DFT results

Within DFT-r2SCAN, ScAgSe₂ [P3̄m1, #164] is found to have a V/N of 21.8 Å^3/atom. rock-salt PbSe [Fm-3m] (no spin) was studied in rev-vdW-DF2, where its V/N equals 29.4 Å^3/atom. Experimentally, PbSe (Fm-3m) has a volume of 28.45 Å³/atom (120 K, diffraction). Within DFT-r2SCAN, ZrGe₂O₆ [P4₂/mnm, #136] (temperature: 300) is found to have a c-axis κ_lat at 300 K from first-principles Boltzmann transport (r²SCAN) of 10.86 W/m·K. Within DFT-HSE06, Al₄Zn₂Si₅O₁₈ [Cccm, #66] is found to have a calculated E_gap of 6.36 eV. CuNaSe₂ [Pnnm, #58] was studied in r²SCAN+rVV10, where its ρ equals 4.61 g/cm3, its formation energy ΔEcp relative to the most competing phases equals 17 meV per atom and its atomization energy per atom equals 3.25 eV per atom. Within r²SCAN+rVV10, VLiCl₄ [C2/m, #12] is found to have a calculated E_gap of 0.84 eV. Al₈CoY₂ [P4/mmm, #123] was studied in DFT-r2SCAN, where its ρ equals 3.84 g/cm3, its formation energy ΔEcp relative to the most competing phases equals 19 meV per atom, its atomization energy per atom equals 4.24 eV per atom and its N(EF) equals 0.29 per eV per atom. Within DFT-PBEsol, Ti3NbIn2C2 [P3m1] is found to have a V/N of 14.8 Å^3/atom.